At the SevenNet-l3i5 (machine-learned potential) level, TaSi2C3 in I-4m2 shows a volume of 11.6 Å³ per atom.
According to SevenNet-0 (machine-learned potential), CsCuAlF$_{6}$ in C2, monoclinic has a volume of 17.3 Å³ per atom.
When unstrained PbCl2 (Pnma) is measured, the volume is 25.91 Å³/atom (diffraction). At the DFT (r2SCAN) level, PbCl$_{2}$ in P2$_{1}$/m, monoclinic (under biaxial strain of +1% in the (100) plane) shows a volume of 30.1 Å³ per atom.
According to DFT (PBEsol), Cs3SO4Br in P-43m has a volume of 29.9 Å³ per atom.
According to DFT (r2SCAN), Cu$_{2}$SiS$_{3}$ in Cmc2$_{1}$, orthorhombic (+1% [100] uniaxial strain) has a volume of 17.5 Å³ per atom.
According to DFT (PBEsol), Ru$_{2}$CO in R3m, rhombohedral has a volume of 10.5 Å³ per atom.
At the DFT-LDA level, BaAgAu$_{2}$Ga in I-4m2, tetragonal shows a volume of 22.3 Å³ per atom.
According to DFT (r2SCAN), GaAl$_{6}$P$_{7}$ in R3m, rhombohedral has a volume of 20.5 Å³ per atom.
According to hybrid DFT (HSE06), HfNbInC in P-3m1 has a volume of 16.6 Å³ per atom.
According to N12, Nb$_{3}$V$_{3}$C$_{2}$N$_{4}$ in P3m1, trigonal has a volume of 9.6 Å³ per atom.
According to hybrid DFT (HSE06), ScGaAl in Pmma has a volume of 17.9 Å³ per atom.
According to PBEsol0, CuRhS2 in P-3m1 has a volume of 14.7 Å³ per atom.